| Crystal | Symmetry | System | Theory | V/N [Å3/atom] | measured |
|---|---|---|---|---|---|
| ScTiFeRe3 | R3m | - | DFT-PBEsol | 16 | - |
| ordered Mg0.25Zn0.75O | I-42m | ε_[100] = -0.5%, uniaxial | PET-OMat-S+D3(BJ) (machine-learned potential) | 12 | - |
| B3As2Sb | I-4m2 | +1% biaxial strain in the (001) plane | DFT-r2SCAN | 15 | - |
| Ag3TaSSe3 | R3m | ε_biax = -1.5% in the (0001) plane | DFT-PBEsol | 27 | - |
| Ti2IrRhSb2 | P-4m2 | - | DFT (LDA) | 18 | - |
| Hf2SnSTe3Se2 | P1 | - | rVV10 | 30 | - |
| KLi2Sb | R-3m | - | DFT (LDA) | 25 | - |
| CaZnO2 | P-4m2 | - | DFT (LDA) | 12 | - |
| K2InH5 | P4/mmm | - | MS2 | 18 | - |
| TaPt2 | Cmcm | - | SOGGA | 16 | volume 15.90 Å³/atom (diffraction) |
| ordered In0.75Ga0.25BiS | P1 | - | HSE06+D3(BJ) | 27 | - |
| ordered Mg0.5Zn0.5O | P-6m2 | ε_biax = +3% in the (10-10) plane | DFT (LDA) | 11 | - |